Task: estimate the r2SCAN result for CsPtGa2 in R-3m.
Answer: shear elastic modulus 20 GPa and Young modulus 52 GPa

Q: What does HSE06 with spin-orbit coupling give for BiNa7S2 in I41md?
A: The computed electronic band gap is 0.9 eV.

Task: estimate the r2SCAN+rVV10 result for Mg2N4SbSc in C2/c.
Answer: shear elastic modulus 144 GPa and Young modulus 341 GPa

Experiment gives In2Se3 (R3m) a bulk modulus of 40 GPa (3-layer polytype, powder, synchrotron XRD in diamond anvil cell).
Task: estimate the r2SCAN+rVV10 result for In2Se3 in R3m.
Answer: K0 35 GPa

Task: estimate the r2SCAN+rVV10 result for H3IK5Sb in P4mm.
Answer: density 2.51 g/cm^3 and cohesion energy 2.21 eV/atom

Q: What does a fit to the RPA's screening (on r2SCAN's bands) give for ordered Sc0.8In0.2N in I4/m?
A: The range-separation parameter of the model dielectric function is 1.48 Å⁻¹.

Task: estimate the HSE06 result for As2Ca2O7 in Fd-3m.
Answer: computed electronic band gap 0.0 eV

Q: What does PBEsol, at the ground state's structure give for Al4BaLa4Li10O20Si in Cm?
A: The estimated energy of the trivalent cerium 5d state below the bottom of the conduction band is 0.78 eV.

Task: estimate the r2SCAN result for AuC3Nb4 in P63/mmc.
Answer: density 9.56 g/cm^3, signed distance to the hull of all other phases (positive above) 35 meV per atom, cohesion energy 7.07 eV/atom and Fermi-level density of states 0.48 per eV per atom

Task: estimate the r2SCAN result for Mo6Ni16Si7 in Fm-3m.
Answer: density 8.45 g/cm^3, signed distance to the hull of all other phases (positive above) 13 meV per atom, cohesion energy 5.28 eV/atom and Fermi-level density of states 0.78 per eV per atom

Task: estimate the the study of adsorption in HSE06+D4 (starting from r2SCAN's structures) result for the (0001) face of Ba10Ni5O30Ta4 in R-3m (slab: large).
Answer: adsorption energy E_ads of OH calculated using HSE06 with the D4 dispersion correction 2.07 eV

Q: What does r2SCAN give for Li2Mg2SiSr2Te3 in P-3m1?
A: The formation enthalpy is -1.2 eV/atom.

Task: estimate the HSE06 result for Hf2Lu2O7 in Cm.
Answer: mean atomic volume 12 Å^3/atom

Q: What does r2SCAN give for La2MnNbO6 in P21/c?
A: The K0 is 157 GPa.

Q: What does r2SCAN give for Al7CsGe2Si9Th6 in Amm2?
A: The mean atomic volume is 22 Å^3/atom.

Q: What does G0W0 from r2SCAN (with r2SCAN's spin-orbit coupling added) give for HgCd2Se2S in Cmc21?
A: The computed minimum direct band gap (G0W0+SOC) is 1.21 eV and the smallest vertical gap minus band gap by single-shot GW including spin-orbit effects is 0.00 eV.

Q: What does r2SCAN+rVV10 give for PbLa3Sb4Se4S8 in P1?
A: The magnetic moment per atom is 0.0 μB per atom.

Task: estimate the an estimate of Ce³⁺'s light (r2SCAN+U ΔSCF and a learned potential's force constants, scaled to measurement) result for Ba4Nb2O9 in P63/m.
Answer: est. Ce(III) 5d-to-4f transition energy in emission 2.60 eV

Q: What does r2SCAN give for Ir2K6O9 in Cmcm?
A: The formation enthalpy is -1.3 eV/atom.

Task: estimate the r2SCAN result for In2NTi2 in P-3m1.
Answer: mean atomic volume 16 Å^3/atom

Task: estimate the r2SCAN+rVV10 result for Na2Ba4C12H7 in P-3m1.
Answer: signed distance to the hull of all other phases (positive above) 10 meV per atom and Fermi-level density of states 0.13 per eV per atom

Task: estimate the r2SCAN result for B6MoNi20Zn2 in Fm-3m.
Answer: formation enthalpy -0.3 eV/atom

Task: estimate the r2SCAN result for CuSiP2 in I-42d.
Answer: formation enthalpy -0.2 eV/atom

Q: What does r2SCAN give for Sr2(O2)(OH)2 in C2/m?
A: The K0 is 37 GPa.